DFT results

With MS-B86bl, we obtain for AsBaO6SrY (F-43m) a me* of 0.52 m_e.
With HSE06 hybrid DFT, we obtain for NiZnAl (Pmmm) a calculated energy gap of 0.00 eV.
Calculations on Fe2NiPt5 (I4/mmm) with HSE06 hybrid DFT yield a magnetic moment per atom of 1.38 μB/atom.
When unstrained AlO4W (C2/m) is measured, the volume is 9.78 Å³/atom (diffraction). With DFT (PBEsol), we obtain for AlO4W (Cmmm) (-3% uniaxial strain along [001]) a volume of 9.8 Å^3/atom.
With r2SCAN meta-GGA, we obtain for AlGa2N4Sc (Pmm2) (+3% uniaxial strain along [100], other dimensions held) an average nearest-neighbor distance ⟨dNN⟩ of 1.955 Å, a shortest Al–neighbor distance in the first coordination shell of 1.887 Å and a maximum first-shell bond length around aluminum of 1.958 Å.
Calculations on Hg4MgS4Se (R3m) with HISS yield a calculated direct gap Eg,dir of 1.166 eV and a hole effective mass (harmonic mean over directions) of 0.266 m_e.
In experiments on unstrained WO3 (P21/c), the volume is 13.22 Å³/atom (diffraction). With PBEsol+SOC, we obtain for cubic tungstic oxide (+1.2% biaxial strain in the (111) plane) a volume of 13.8 Å^3/atom.
When SnSe2 (P-3m1) is measured, the formation enthalpy is -124.7 kJ/mol (298 K). Calculations on tin(IV) selenide (SnSe2) (R-3m) with PET-OMat-S (machine-learned potential) (remark: doubtful: it includes the strain energy of another functional's geometry) yield a formation energy of -0.34 eV atom⁻¹.